Calculated properties

formula; symmetry; case; theory; remark; result; measured
hexagonal AuRhO2; P63/mmc; -; optB88-vdW; -; softest optical mode frequency at q = 0 (negative if unstable) 42.88 cm-1; -
Li2MnSnSe4; I-4; +3% biaxial strain in the (001) plane; DFT (PBEsol); -; "Γ-point frequency of the computational cell's topmost phonon branch 342.0 cm-1; max. atomic spin moment ms 4.147 Bohr magnetons; total energy per atom referenced to zero strain 3.468 meV per atom; avg. in-plane stress (+ = tension) 0.720 GPa"; -
tetragonal ScPt6Cu; P4/mmm; -; r2SCAN meta-GGA; -; heat of formation -0.62 eV/atom; -
tetragonal MgZrCu; P4/nmm; at the lattice parameters of MgZrAg; AM05; -; density of states within about 0.2 eV of the Fermi energy 0.472 states/eV per atom; -
monoclinic Sn3S2Se4; Cm; +0.5% isotropic strain within the (001) plane; PBEsol+D3(BJ); -; computed Eg (direct) 0.715 eV; -
rhombohedral Pb3HgSe2Te2; R3m; -; GFN1-xTB (tight binding); without LO-TO splitting; top zone-centre optical mode 190 cm-1; -
orthorhombic Lu2O3; Pnma; -; r2SCAN meta-GGA; without LO-TO splitting; top zone-centre optical mode 628 cm-1; Lu2O3 (Ia-3): highest zone-centre phonon = 612 cm⁻¹ (Raman)
cubic Ti4O; Pm-3m; -; HSE06 hybrid DFT; -; computed E_gap 0.00 eV; -